Simulation summary

According to r2SCAN+rVV10, MnP-type platinum monogermanide (Pnma, orthorhombic) has a density of 13.71 g/cm³, an energy above competing phases of -36 meV/atom, a cohesive energy of 5.57 eV/atom and a states at Fermi level of 0.23 per eV per atom.

According to hybrid DFT (HSE06), triclinic GaSe$_2$ (P-1, triclinic) has a calculated band gap of 1.34 eV.

According to DFT (r2SCAN), orthorhombic LiTiVO$_4$ (Imma, orthorhombic) has a volume of 10.3 Å³/atom.

At the hybrid DFT (HSE06) level, MgZnTa2Nb2O12 (Cm) shows a calculated least direct gap of 4.14 eV.

According to PET-MAD, by classical dynamics, Sc3SbTe3 (I4132) (temperature: 1200) has a mean linear thermal expansion from 300 K to 1200 K in dynamics under a universal potential of 16.4 10⁻⁶/K.

At the DFT (r2SCAN) level, orthorhombic NiRu$_3$Pt$_3$ (Pnma, orthorhombic) shows a density of 16.04 g/cm³, an energy above competing phases of 56 meV/atom, a cohesive energy of 5.81 eV/atom and a states at Fermi level of 0.84 per eV per atom.

According to DFT (r2SCAN), cubic PdAg$_7$ (Fm-3m, cubic) has a shear modulus of 35 GPa and a Young's modulus of 95 GPa.

At the DFT (r2SCAN) level, trigonal Sr$_2$Hf$_6$N$_9$ (P-31m, trigonal) shows a magnetic moment of 0.00 μB/atom.

At the hybrid DFT (HSE06) level, orthorhombic LiZn$_2$AlS$_4$ (Pmn2$_1$, orthorhombic) shows a calculated least direct gap of 4.13 eV, a density of 3.06 g/cm³ and an energy above competing phases of 3 meV/atom.

At the r2SCAN+rVV10 level, AuRuTe4 (P2/m) shows an energy of the cheapest swap of two unlike atoms of 1.37 eV.

At the r2SCAN+rVV10 level, cubic lanthanum stannate (La$_2$Sn$_2$O$_7$) (Fd-3m, cubic) shows a formation energy of -2.88 eV/atom. As measured, La2Sn2O7 (Fd-3m) has a formation enthalpy of -3091 kJ/mol (drop solution calorimetry with the oxides' enthalpies).

According to r2SCAN+rVV10, the (01-18) rhombohedral CsSc$_3$S$_4$ surface (R-3m, rhombohedral) has a surface energy of 0.56 J/m2.

According to DFT (r2SCAN), monoclinic MgAu$_2$F$_8$ (P2$_1$/c, monoclinic) has a shear modulus of 17 GPa and a Young's modulus of 40 GPa.

According to DFT (r2SCAN), N in an interstitial position in orthorhombic Th$_2$Ni$_3$ (Cmcm, orthorhombic) (remark: in a cell of 20 atoms) has a binding energy of one added N atom of 1.99 eV and a volume that one added N atom takes up of 3.3 Å³.

According to DFT (r2SCAN), the (210) surface of KLiBaCaH6 (F-43m) has a surface energy of 0.40 J/m2.

According to r2SCAN+rVV10, monoclinic Mo$_9$S$_{26}$ (Cm, monoclinic) has a calculated band gap of 1.40 eV.

At the DFT (r2SCAN) level, the (20-21) hexagonal ScFe$_3$Si$_2$ surface (P6/mmm, hexagonal) shows a surface energy of 2.12 J/m2.

At the hybrid DFT (HSE06) level, HgIn2SnSe2S4 (I41/amd) shows a calculated band gap of 1.35 eV.

At the r2SCAN+rVV10 level, monoclinic KAgZrTe$_2$S (P2$_1$/m, monoclinic) shows a density of 5.27 g/cm³, an energy above competing phases of -22 meV/atom and a cohesive energy of 4.15 eV/atom.

At the DFT (r2SCAN) level, Rb2C2O4 (Pbam) shows a density of 3.35 g/cm³, an energy above competing phases of 29 meV/atom and a cohesive energy of 5.18 eV/atom.

At the DFT (r2SCAN) level, monoclinic Sc$_3$Zr$_4$Ir$_4$Cu$_3$Sn$_3$Sb$_4$ (C2, monoclinic) shows a magnetic moment of 0.00 μB/atom.

At the DFT (r2SCAN) level, the (010) surface of La2AlRuO6 (P21/c) shows a surface energy of 1.49 J/m2.

According to BEEF-vdW, Hf4ReOs3 (Im-3m) has a density of 17.53 g/cm³ and a states at Fermi level of 0.38 per eV per atom.

At the DFT (r2SCAN) level, tetragonal Ti$_2$AgCd (P4mm, tetragonal) shows a density of 7.34 g/cm³, an energy above competing phases of 7 meV/atom, a cohesive energy of 3.39 eV/atom and a states at Fermi level of 0.57 per eV per atom.

At the the study of a defect (r2SCAN+rVV10, against HSE06's band edges) level, a Se atom occupying an As lattice site in CuAu-I ordered In$_{0.5}$Ga$_{0.5}$As shows a defect's formation energy in mid-gap, under the growth that favours it of 0.09 eV.

According to DFT (r2SCAN), orthorhombic RbGa$_3$O$_5$ (Pmma, orthorhombic) has a shear modulus of 69 GPa and a Young's modulus of 180 GPa.

At the DFT (r2SCAN) level, monoclinic Tl$_3$Ru$_4$O$_{14}$ (C2, monoclinic) shows a formation energy of -0.98 eV/atom.

At the DFT (r2SCAN) level, NaTi2O2N (P-3m1) shows a bulk modulus of 172 GPa.

According to r2SCAN+rVV10, orthorhombic K$_2$AgNbS$_4$ (Fddd, orthorhombic) has a density of 3.09 g/cm³, an energy above competing phases of 38 meV/atom and a cohesive energy of 4.12 eV/atom.

According to DFT (r2SCAN), hexagonal Ca$_5$CuV$_3$O$_{13}$ (P6$_3$/m, hexagonal) has a magnetic moment of 0.00 μB/atom.

According to DFT (r2SCAN), YWN3 (C2/c) has a density of 6.88 g/cm³, an energy above competing phases of 16 meV/atom and a cohesive energy of 6.49 eV/atom.

According to r2SCAN+rVV10, monoclinic ordered RuTe$_{0.5}$S$_{1.5}$ (P2$_1$, monoclinic) has a volume of 16.7 Å³/atom.